DFT results

With MACE-MPA-0+D3(BJ) (machine-learned potential), we obtain for tetradymite-type Sb2SeTe2 [#166] a mean atomic volume of 29.8 Å³ per atom. Experimentally, it has a volume of 30.32 Å³/atom (302 K, diffraction).
Calculations on W2Ag [#164] with LDA yield a D(E) averaged from about 0.2 eV below to about 0.2 eV above EF of 0.790 states/eV per atom and a mean Fermi speed of 4.212 10⁵ m/s.
Calculations on the CrTaO4(110) surface [#109] (4.6 Å slab) with HSE06 yield a CBM depth below vacuum of 4.21 eV.
Calculations on Fe3CoPdNi [#8] with PBEsol yield a shortest nearest-neighbor distance of 2.456 angstrom.
Calculations on an atomically thin sheet of monoclinic InSe [#12] (2 layers thick) with PBE+D3(BJ) yield an average nearest-neighbor distance of 2.684 angstrom, a thickness d from the bottommost to the topmost atom of 7.911 angstrom and an average spacing between neighboring layers of 4.610 angstrom.
Calculations on the GaN(10-10) surface (8.4 Å slab) with LDA yield a theoretical E_gap of 1.54 eV. As measured, bulk GaN (P63mc) has a band gap of 3.3 eV (298 K).
With PBE, we obtain for the neutral fluorine vacancy (V_F) in BaSr3F8 [#221] (supercell size: 24 atoms, reference: pure elements) an E_form of 6.43 eV.
With LDA, we obtain for an atomically thin sheet of Mo4SSeTe6 [#6] (1L) (remark: doubtful: it includes the strain energy of another functional's geometry) a ΔEf of -0.29 eV/atom.
With PBEsol, we obtain for Fe2P-type Pt2Ge (remark: doubtful: it includes the strain energy of another functional's geometry) a ΔEf of -0.37 eV/atom.
Calculations on the ZrO2(100) surface [#137] (3.6 Å slab) with HSE06@PBE yield a theoretical E_gap of 5.42 eV. In experiments on bulk ZrO2 (tetragonal, P42/nmc), the band gap is 5.8 eV.
With PBEsol, we obtain for a neutral sulfur antisite on the selenium site (S_Se) in a sheet of Ga2SeS (32 atoms per supercell) a thickness d from the bottommost to the topmost atom of 4.885 angstrom, an average outward movement of the atoms coordinating the defect site of -0.026 angstrom and a greatest distance moved by any host atom of 0.037 angstrom.
With PBEsol, we obtain for the ScInN2(010) surface [#59] (4.6 Å slab) an ionization potential (IP) of 4.18 eV.
With PBEsol, we obtain for the CdSe(001) surface [#225] (17.2 Å slab) an E_vac − EF of 5.16 eV.
With r²SCAN, we obtain for neutral interstitial copper (Cu_i) in Cr2F5 [#15] (28 atoms per supercell) a greatest distance moved by any host atom of 0.217 angstrom.
Calculations on the Ni2In3(0001) surface [#164] (10.7 Å slab) with r²SCAN+SOC yield a D(E) averaged from about 0.2 eV below to about 0.2 eV above EF of 0.474 states/eV per atom.
With BLYP+D3(BJ), we obtain for the (110) surface of LaSO [Cmce] (8.0 Å film) an ionization potential (IP) of 3.30 eV.
With SCAN, we obtain for NaLi3V4O12 [#5] (remark: doubtful: it includes the strain energy of another functional's geometry) an enthalpy of mixing ΔH_mix from the C2/c end members NaVO3 and LiVO3 of -6.847 meV/atom.
Calculations on an atomically thin sheet of VPBr [#156] (3 layers thick) with PBE+D3(BJ) yield a D(E) averaged from about 0.2 eV below to about 0.2 eV above EF of 0.768 states/eV per atom, a spin polarisation near the Fermi level of 98.95 % and a max. atomic spin moment ms of 0.952 Bohr magnetons.
With PBEsol+D3(BJ), we obtain for the Cd3ZnSe4(010) surface [#8] (10.5 Å slab) an ionization potential (IP) of 5.75 eV.
With r²SCAN+rVV10, we obtain for an antimony-on-tin substitution (Sb_Sn) (site 4 of 4) in Sn4S7Se [#6] (substituted fraction x = 1/8) (remark: doubtful: it includes the strain energy of another functional's geometry) a ΔE_sub of 1.19 eV.
Calculations on the (010) surface of Ga5As4Sb [Cm] (4.1 Å film) with r²SCAN yield an ionization potential (IP) of 5.42 eV.
With PBEsol, we obtain for Li2AlGaTe4 [#82] a B0 of 30 GPa.
Calculations on the Te(0001) surface [#152] (10.0 Å slab) with r²SCAN+D3(BJ) (remark: doubtful: it includes the strain energy of another functional's geometry) yield an E_surf of 0.49 J/m².
With PBE, we obtain for neutral interstitial lithium (Li_i) in CuGaAl4O8 [#216] (supercell size: 28 atoms, reference: pure elements) (remark: doubtful: it includes the strain energy of another functional's geometry) an E_form of 1.76 eV.